Calculated properties

crystal  space group  experiment  functional  mean atomic volume [Å^3/atom]
Y3Ga2PbGe  Cm  -  r2SCAN  23.9
orthorhombic Br  Cmce, orthorhombic  volume 33.99 Å³/atom (250 K, diffraction)  LDA  27.5
TaFe3  Fm-3m  -  PBEsol  12.3
CaNi2Pd2In6  Amm2  -  r2SCAN  19.7